| Crystal | Symmetry | Method | Remark | Top optical phonon [cm-1] | experiment |
|---|---|---|---|---|---|
| BiO(HCO2) | #67 | r²SCAN | without LO-TO splitting | 2993 | - |
| lead dithiocyanate (Pb(SCN)2) | #15 | r2SCAN+rVV10 | without LO-TO splitting | 2067 | highest zone-centre phonon 2034 cm⁻¹ (powder, 295 K, Raman) |
| WMoAs2Se2 | Amm2 | r²SCAN | without LO-TO splitting | 326 | - |
| ScRbAs2O7 | #14 | r²SCAN | without LO-TO splitting | 997 | - |
| HgSCNCl | #62 | r2SCAN+D4 | without LO-TO splitting | 2152 | - |
| Mo2TbLiO8 | #5 | r²SCAN | without LO-TO splitting | 898 | - |
| lead diformate (Pb(HCO2)2) | #44 | r²SCAN | without LO-TO splitting | 2978 | - |
| barium chloride iodide (BaICl) | #62 | r2SCAN+rVV10 | without LO-TO splitting | 177 | - |
| MgLiH3 | #161 | r²SCAN | without LO-TO splitting | 1430 | - |
| calcium tantalum oxynitride (CaTaO2N) | #26 | r²SCAN | without LO-TO splitting | 969 | - |
| LiGaGe-type lithium zinc antimonide | - | HSE | without LO-TO splitting | 259 | - |
| CaZn(SeCN)4 | P-1 | r²SCAN | without LO-TO splitting | 2166 | - |
| ReVO6 | #1 | r²SCAN | without LO-TO splitting | 996 | - |
| Th2SiP6O21 | #2 | GGA-PBEsol | without LO-TO splitting | 1230 | - |
| tantalum oxydichloride (TaOCl2) | #12 | r²SCAN | without LO-TO splitting | 443 | - |
| HfZnF6 | #14 | r²SCAN | without LO-TO splitting | 657 | - |
| BiSeI | Pnma | r2SCAN+rVV10 | without LO-TO splitting | 181 | BiSeI (Pnma): highest zone-centre phonon 181 cm⁻¹ (film, Raman) |
| ScMgCuAsP | P3m1 | r²SCAN | without LO-TO splitting | 355 | - |
| Hf2O(PO4)2 | Cmce | HSE | without LO-TO splitting | 1315 | - |
| V2ScCsO7 | #160 | r²SCAN | without LO-TO splitting | 982 | - |
| ZnCs2F4 | #62 | r²SCAN | without LO-TO splitting | 497 | - |
| Ba2BN2Cl | R-3m | r2SCAN+rVV10 | without LO-TO splitting | 1745 | - |
| MoTi3Y2O12 | #14 | r²SCAN | without LO-TO splitting | 903 | - |
| K2PdCl4 | P4/mmm | r²SCAN | without LO-TO splitting | 322 | highest zone-centre phonon 336 cm⁻¹ (vibrational spectroscopy) |
| SrCaAs2 | P-62m | r2SCAN+rVV10 | without LO-TO splitting | 240 | - |
| niobium dioxide fluoride (NbO2F) | #28 | r²SCAN | without LO-TO splitting | 941 | - |
| beryllium polyphosphate (BeP2O6) | #5 | r2SCAN+rVV10 | without LO-TO splitting | 1284 | - |
| thorium diphosphate (ThP2O7) | #19 | r²SCAN | without LO-TO splitting | 1227 | - |
| K2I3Br | #12 | r2SCAN+rVV10 | without LO-TO splitting | 153 | - |
| epsilon-oxovanadium(V) phosphate | #9 | r²SCAN | without LO-TO splitting | 1160 | - |
| BeLiSb | #62 | r2SCAN+rVV10 | without LO-TO splitting | 450 | - |
| Ti2PbSrO6 | #26 | r²SCAN | without LO-TO splitting | 827 | - |